Computed values

Compound	Space group	System	Theory	Result	experiment
Cu5PtCo	No. 160	-	HSE	volume 12.7 Å³ per atom	-
Zn3CdSe4	No. 115	-	GGA-PBEsol	theoretical minimum vertical band gap 0.936 eV	Zn3CdSe4 (alloy, F-43m): band gap 2.46 eV (film, 15 K, photoluminescence)
CdO	No. 225	+2% (001) biaxial strain, out-of-plane dimension fixed	r²SCAN	average DOS within approximately ±0.2 eV of the Fermi level 0.058 states/eV per atom; strain energy 10.00 meV/atom; average in-plane stress (tensile positive) 5.789 GPa	-
PdGa2F5	P4/mmm	-	vdW-DF-cx	average DOS within approximately ±0.2 eV of the Fermi level 0.067 states/eV per atom	-